When Tl2TeBr6 (P4/mnc) (on the r2SCAN+rVV10 structure) is calculated with DD-r2SCANH with spin-orbit coupling, the theoretical Eg^dir is 3.13 eV. Experimentally, Tl2TeBr6 (P4/mnc) has an optical gap of 2.06 eV (optical).

We ran PBE0 on Cs2Hg6S7 (P4_2nm) and found that its theoretical Eg^dir is 2.05 eV. When it is measured, the band gap is 1.63 eV (single crystal, direct, undoped).